First-principles data

Experiment gives LuGa3 (Pm-3m) a band gap of 0 eV (a metal, no gap). LDA predicts that LuGa3 (Pm-3m) has a calculated band gap of 0.00 eV.